First-principles data

Mn2Fe3Pt2Ni3 (P4mm), (110) surface, 5.5 Å film
functional: DFT (PBEsol)
remark: not the ground state
surface energy σ: 2.31 J m-2

GaSnCsF$_6$ (P1, No. 1), neutral vacancy on the F sublattice (VF) (site 4 of 6), 27-atom cell
functional: N12
total spin magnetic moment of the cell: 1 μ_B
largest on-site spin moment: 0.234 μ_B

Rb2KNaCu2As2 (Pm)
functional: PET-OMat-S (machine-learned potential)
transverse acoustic velocity v$_T$ in polycrystalline form: 1.429 km/s
θ$_D$^el: 154.9 K

InGaAl3Sb5 (R3m), (11-20) surface, 4.4 Å film
functional: HSE06 hybrid DFT
average nearest-neighbor distance: 2.632 Å
film thickness t from the outermost nuclear positions: 3.107 Å
shortest interatomic distance: 2.609 Å

AsP$_3$ (R3m, No. 160)
functional: HSE06+D3(BJ)
D(E) averaged from about 0.4 eV below to about 0.4 eV above E$_F$: 0.128 states/eV per atom

KNa2P (Pmmn), (100) surface, 19.6 Å film
functional: DFT (PBEsol)
ionization energy: 3.21 eV

zircon-type thulium orthovanadate
functional: r2SCAN meta-GGA
calculated band-gap energy: 1.39 eV
experiment: band gap = 3.7 eV (optical measurement)

Ag$_2$BeI$_4$ (I$\bar{4}$2m, No. 121), (101) surface plane, 11.2 Å film
functional: SCAN+rVV10
CBM depth below vacuum: 3.20 eV

ZrCaN$_2$ (R$\bar{3}$m, No. 166), neutral vacancy on the N sublattice (VN), 28-atom cell, from the pure elements
functional: DFT (PBEsol)
formation energy: 3.30 eV

MoSi2-type Au2Al (I4/mmm)
functional: v2-sregTM
D(E) averaged from about 0.4 eV below to about 0.4 eV above E$_F$: 0.239 states/eV per atom

Hg$_2$SiTe$_4$ (I$\bar{4}$2m, No. 121), (101) surface plane, 11.1 Å film
functional: HSE06 hybrid DFT
ionization energy: 5.66 eV

Ag$_2$MgGeSe$_4$ (I$\bar{4}$, No. 82)
functional: TASK
hole effective mass m$_h$* harmonically averaged over directions: 0.521 m0